Calculated properties

rev-vdW-DF2 run on monoclinic Ni3GeO4 [Cm], +2% strain along [001], no Poisson relaxation finished: magnetic moment per atom = 0.56 Bohr magnetons per atom
DFT (PBEsol) run on trigonal potassium hexafluoroiridate(IV) [P-3m1] finished: magnetic moment per atom = 0.11 Bohr magnetons per atom
DFT (PBEsol) run on rhombohedral Co3FeZr2 [R-3m] finished: magnetic moment per atom = 0.53 Bohr magnetons per atom
DFT (PBEsol) run on B2 PdMn, +1.5% (001) biaxial strain finished: magnetic moment per atom = 0.00 Bohr magnetons per atom
AM05 run on hexagonal NiPd [P-6m2], (10-10)-plane biaxial strain: +1.5%, cell clamped out of plane finished: magnetic moment per atom = 0.54 Bohr magnetons per atom
RPBE run on orthorhombic iron digermanide [Fmmm], -2% (110) biaxial strain finished: magnetic moment per atom = 0.00 Bohr magnetons per atom
r2SCAN meta-GGA run on orthorhombic VBiCd2O6 [Cmc21] finished: magnetic moment per atom = 0.00 Bohr magnetons per atom
DFT (PBE) run on tetragonal Mn2Sc2Ca4O11 [P4/mmm], in the Ca4Al2Mn2O11 lattice finished: magnetic moment per atom = 0.32 Bohr magnetons per atom
r2SCAN meta-GGA run on monoclinic Sn2Ni3Mn3 [Pm], [100] axis strained uniaxially by -2.4% finished: magnetic moment per atom = 0.59 Bohr magnetons per atom; vs measured: unstrained Ni1.5Mn1.5Sn (alloy, Fm-3m): saturation moment per atom 1 μB (3 K, SQUID M(H) extrapolated from 7 T to zero field)
PW91 run on tetragonal AlNiCoPt [P4mm] finished: magnetic moment per atom = 0.34 Bohr magnetons per atom
r2SCAN meta-GGA run on orthorhombic TaTi3O8 [Immm] finished: magnetic moment per atom = 0.08 Bohr magnetons per atom
r2SCAN meta-GGA run on Sc3V3Tl2C2 [P-4m2] finished: magnetic moment per atom = 0.56 Bohr magnetons per atom
DFT (PBE) run on orthorhombic Hg5Co7C3 [Pmma] finished: magnetic moment per atom = 0.19 Bohr magnetons per atom
PBE+U run on triclinic FeRuP6O18 [P-1] finished: magnetic moment per atom = 0.15 Bohr magnetons per atom
r2SCAN meta-GGA run on rhombohedral silver chromium diselenide [R-3m], in the NaCrSe2 lattice finished: magnetic moment per atom = 0.75 Bohr magnetons per atom; vs measured: unstrained AgCrSe2 (hexagonal delafossite-type, polar R3m): saturation moment per atom 0.7 μB (single crystal, in a saturating field, pulsed-field magnetization)
DFT (PBEsol) run on tetragonal Fe2LuB2C [I4/mmm] finished: magnetic moment per atom = 0.51 Bohr magnetons per atom
r2SCAN meta-GGA run on Cd2NbVO7 [Ima2] finished: magnetic moment per atom = 0.00 Bohr magnetons per atom
HSE06 hybrid DFT run on tetragonal NiNa2Cl4 [I41/amd], antiferromagnetic order between adjacent (001) planes finished: magnetic moment per atom = 0.00 Bohr magnetons per atom
rev-vdW-DF2 run on monoclinic MnSb2S4 [C2/m], -1.5% (001) biaxial strain finished: magnetic moment per atom = 0.71 Bohr magnetons per atom
HSE06 hybrid DFT run on tetragonal barium ferroniobate [P4/mmm] (remark: not the ground state) finished: magnetic moment per atom = 0.50 Bohr magnetons per atom
PBE+U run on orthorhombic Fe2Tl2Ge2O7 [Ama2] finished: magnetic moment per atom = 0.00 Bohr magnetons per atom
PBE+U run on hexagonal CrZn2ScO5 [P63/mmc] finished: magnetic moment per atom = 0.33 Bohr magnetons per atom
DFT (PBEsol) run on Ruddlesden–Popper Co2Sr3O5Cl2, -1% (001) biaxial strain (remark: doubtful) finished: magnetic moment per atom = 0.24 Bohr magnetons per atom
DFT (PBE) run on titanium(III) bromide, freestanding sheet, uniaxial strain of -1.5% parallel to the shortest primitive vector finished: magnetic moment per atom = 0.25 Bohr magnetons per atom